DFT results

Calculations on monoclinic lutetium oxide [No. 12] with r2SCAN yield a volume of 12.8 Å³/atom. In experiments on Lu2O3 (I213), the volume is 14.02 Å³/atom (diffraction). With PBE, we obtain for FeCoP (iron cobalt phosphide) [No. 216] a volume of 12.8 Å³/atom. Calculations on BaSrHg [I4mm] with r2SCAN yield a volume of 42.0 Å³/atom. Calculations on Li10Mn2O7 (lithium manganese oxide) [No. 119] with r2SCAN yield a volume of 9.0 Å³/atom. Calculations on BaSr2CoO5 [I4/mcm] with r2SCAN yield a volume of 15.3 Å³/atom. Calculations on Na3AlP2 [Ibam] with r2SCAN yield a volume of 22.3 Å³/atom. As measured, it has a volume of 22.63 Å³/atom (diffraction). Calculations on Tl2CuMnFeTe4 [P4222] with r2SCAN+rVV10 yield a volume of 28.3 Å³/atom. With r2SCAN, we obtain for GdScAl2 [Fm-3m] a volume of 21.4 Å³/atom. Calculations on Ti3CdC2 [P63/mmc] with r2SCAN yield a volume of 13.3 Å³/atom. With PBE, we obtain for CuCrS2 (copper chromium disulfide) [No. 160] a volume of 16.2 Å³/atom. In the lab, it shows a volume of 16.35 Å³/atom (diffraction). With r2SCAN, we obtain for GdTl4SbTe2 [No. 140] a volume of 31.9 Å³/atom. Calculations on ilmenite-type sodium bismuthate with PBE yield a volume of 15.1 Å³/atom. Measurements on it find a volume of 14.31 Å³/atom (diffraction). With r2SCAN, we obtain for the Sr-Os-Ir compound Sr2OsIr3 [No. 194] a volume of 18.9 Å³/atom. Calculations on NaHoF4 [P3] with HSE06 yield a volume of 12.0 Å³/atom. Calculations on AlHTe [No. 31] with HSE06 yield a volume of 27.9 Å³/atom. Calculations on Cu2B2S3 [No. 12] with PBE yield a volume of 15.4 Å³/atom. With r2SCAN+U, we obtain for Lu2Cr2O7 [P41212] a volume of 12.7 Å³/atom. With PBE, we obtain for LiGd2VO6 [P21/c] a volume of 11.4 Å³/atom. With r2SCAN+rVV10, we obtain for Mg3SbAs [No. 148] a volume of 24.8 Å³/atom. With r2SCAN+rVV10, we obtain for K2ZnNi3Se4 [C2] a volume of 20.9 Å³/atom. Calculations on Rb4Hf3O8 (rubidium hafnium oxide) [No. 166] with r2SCAN yield a volume of 16.1 Å³/atom. Calculations on CdMn2O3 (cadmium manganese oxide) [No. 71] with r2SCAN+U yield a volume of 11.7 Å³/atom. Calculations on PrSI [P21/c] with PBE yield a volume of 32.0 Å³/atom. Calculations on Zn2CoWO6 [R3] with r2SCAN+U yield a volume of 10.7 Å³/atom.